First-principles data

Task: estimate the optB88-vdW result for cubic SrCoO3.
Answer: net spin moment 0.5 μ_B/atom
In experiments on it, the saturation moment per atom is 0.5 μB (cubic perovskite).

Q: What does DFT-PBE give for ZrMn2Fe4Al6 (space group Immm, no. 71)?
A: The net spin moment is 0.8 μ_B/atom.

Q: What does PW91 give for InCrO3 (space group Pna21) (+2.4% biaxial strain in the (100) plane, other dimensions held)?
A: The net spin moment is 0.6 μ_B/atom.

Task: estimate the DFT-PBEsol result for V3Te2Se (space group P-6m2, no. 187).
Answer: net spin moment 0.9 μ_B/atom

Q: What does DFT (r2SCAN) give for PdNi (space group R-3m) (on the lattice of CoNi)?
A: The net spin moment is 0.5 μ_B/atom.

Q: What does DFT-PBEsol give for CrWN2 (space group P-6m2, no. 187)?
A: The net spin moment is 0.1 μ_B/atom.

Q: What does DFT-PBE give for an atomically thin sheet of CoCrS2Br2?
A: The net spin moment is 0.5 μ_B/atom.

Task: estimate the DFT (r2SCAN) result for KLaNiO3 (space group C2/m, no. 12).
Answer: net spin moment 0.0 μ_B/atom